Simulation summary

## 3C-SiC, Br atom occupying a C lattice site, x_Br = 6.25%
DFT-PBEsol results
remark: doubtful
total spin moment m_s of the cell: 0.176 μB
maximum atom-resolved spin moment: 0.004 μB

## Pt2Te (space group No. 194), (10-11) surface, slab thickness = 12.6 Å
SCAN+rVV10 results
calculated energy band gap: 0.00 eV

## BaCu2P4 (space group No. 70), As atom occupying a P lattice site, 1 out of 24
DFT-HSE06 results
electronic density of states near the Fermi level (within about 0.4 eV): 0.061 states/eV per atom

## Mg3Ga (space group No. 221), (111) surface, slab thickness = 5.0 Å
DFT-r2SCAN results
mean nearest-neighbor separation: 2.983 Å
film thickness t from the outermost nuclear positions: 2.620 Å
minimum interatomic distance: 2.983 Å

## β-ZnP2 (space group P21/c), Bi substituting for Zn (site 1 of 2), 1 in 16
DFT-r2SCAN results
cell parameter a: 8.853 Å
cell length b: 7.325 Å
unit cell dimension c: 7.644 Å
mean distance between the dopant and its 4 nearest neighbours: 2.704 Å
atomic volume change ΔΩ/Ω_0: 2.646 %

## Fr2AsCl5 (space group No. 107), neutral Cl vacancy (site 1 of 2), 32-site supercell
r2SCAN+rVV10 results
total spin moment m_s of the cell: 1 μB
maximum atom-resolved spin moment: 0.477 μB

## Ca2Ir3RhP4 (space group C222), Te substituting for P (site 1 of 3), 1 in 12
HSE12s results
electronic density of states near the Fermi level (within about 0.4 eV): 0.312 states/eV per atom

## Ni3InBi (space group No. 187)
DFT-r2SCAN results
cell parameter a: 4.268 Å
unit cell dimension c: 5.149 Å
mass density: 10.22 g/cc
mean nearest-neighbor separation: 2.522 Å
minimum interatomic distance: 2.464 Å

## Sb4CuNiC2S4 (space group No. 8)
DFT-r2SCAN results
remark: doubtful: it includes the strain energy of another functional's geometry
mixing energy relative to Sb2CuCS2 and Sb2NiCS2 in the P3m1 structure: -2.906 meV atom⁻¹

## HfZrMo (space group No. 107), (100) surface, slab thickness = 8.4 Å
r2SCAN+SOC results
work function Φ: 3.30 eV

## YNiCuSi2 (space group No. 119), (100) surface, slab thickness = 11.8 Å
r2SCAN-L results
calculated energy band gap: 0.00 eV

## Sc3In2Se6 (space group C2/m), (010) surface, 5.8 Å film
DFT-PBEsol results
electronic density of states near the Fermi level (within about 0.2 eV): 0.754 states/eV per atom

## ordered Mg1.5Zn1.5La (space group No. 160), (11-20) surface, slab thickness = 12.5 Å
DFT-r2SCAN results
surface energy γ: 0.95 J m⁻²

## MgGeO3 (space group P21/m), sheet, 2 layers
r2SCAN+rVV10 results
calculated lowest direct bandgap: 4.299 eV
experiment: bulk MgGeO3 (Pbca): optical gap 5.68 eV (polycrystal, 295 K, diffuse reflectance)

## Nb2VO6 (space group No. 136), Ta atom occupying a vanadium lattice site, 1 out of 4
DFT-r2SCAN results
remark: not the ground state
maximum atom-resolved spin moment: 1.823 μB

## Ba2InPbP (space group P21/m), (010) surface, 4.7 Å film
DFT-HSE06 results
calculated energy band gap: 0.56 eV